Computed values

Within PET-OMat-S (machine-learned potential), TiNi3 (I4/mmm, tetragonal) is found to have an elastic Debye temperature of 466.6 K.
Within PBEsol, RbTlIn2Cl4 (P2/m, monoclinic) is found to have an elastic Debye temperature of 134.3 K.
SnSi5 (P2/c, monoclinic) was studied in GFN1-xTB (tight binding), where its elastic Debye temperature equals 416.3 K.
Cs3Ag2I (P4/mmm) was studied in vdW-DF2, where its elastic Debye temperature equals 106.1 K.
Within PBEsol, NiAs-type NbS is found to have an elastic Debye temperature of 537.5 K.
ordered Ba0.8Sr0.2O (I4/m, tetragonal) was studied in PBEsol, where its elastic Debye temperature equals 316.0 K.
ScIrCoGe (F-43m, cubic) was studied in r²SCAN, where its elastic Debye temperature equals 336.7 K.
As measured, CaAgAs (P-62m) has a Debye temperature of 278 K (single crystal, calorimetric, low-temperature Cp/T fit with T^3 and T^5 terms). CaAgAs (P-6m2) was studied in SevenNet-l3i5 (machine-learned potential), where its elastic Debye temperature equals 200.8 K.
TaRh (Pmma, orthorhombic) was studied in r²SCAN, where its elastic Debye temperature equals 295.6 K.
As measured, SrRuO3 (orthorhombic distorted perovskite, Pnma) has a Debye temperature of 368 K (ceramic, calorimetric, thermal relaxation calorimetry). SrRuO3 (P21/m, monoclinic) was studied in HSE06, where its elastic Debye temperature equals 490.0 K.
YbIn2O4 (C2/m, monoclinic) was studied in PET-OMat-S (machine-learned potential), where its elastic Debye temperature equals 312.7 K.
When LiI (rocksalt, Fm-3m) is measured, the Debye temperature is 178 K (from elastic constants, low-temperature limit). Within HSE06+D3(BJ), LiI (P63/mmc) is found to have an elastic Debye temperature of 220.8 K.